- hexagonal magnesium nitride (Mg3N2) [P63/mmc], (10-10) surface plane, 6.0 Å thick: DFT-PBEsol calculated electronic band gap 0.5 eV [experimental value: bulk Mg3N2 (Ia-3): band gap = 2.8 eV]
- tetragonal CoAuSn4 intermetallic [P4/mmm], (101) surface plane, 11.1 Å thick: DFT-r2SCAN calculated electronic band gap 0.0 eV